titanium monocarbide (Fm3̄m, No. 225), using the VC cell parameters
functional: DFT-PBE
Poisson's ratio (Voigt–Reuss–Hill average): 0.253
longitudinal wave speed cL in a polycrystal: 11.40 km s⁻¹
polycrystalline transverse sound velocity: 6.557 km s⁻¹
Debye temperature from elastic constants: 1044 K
experiment: unstrained TiC (Fm-3m): Poisson's ratio = 0.19, longitudinal speed of sound = 10.09 km/s (ceramic, 96% dense, pulse-echo ultrasonic), transverse speed of sound = 6.1 km/s (ceramic, 96% dense, pulse-echo ultrasonic), Debye temperature = 940 K (from elastic constants)

MgCd₃SSe₃ (R3m, No. 160)
functional: MACE-MPA-0 (machine-learned potential)
atomic volume: 28.4 Å³ per atom

KYPt₂Bi₂ (Pmm2, No. 25)
functional: PET-MAD-S 1.6 (machine-learned potential)
ΔHf: -0.54 eV per atom

YSc₃Ga₂N₆ (Pmm2, No. 25)
functional: PET-MAD-S 1.6+D3(BJ) (machine-learned potential)
remark: without LO-TO splitting
maximum zone-center phonon frequency (no LO-TO splitting): 701 cm⁻¹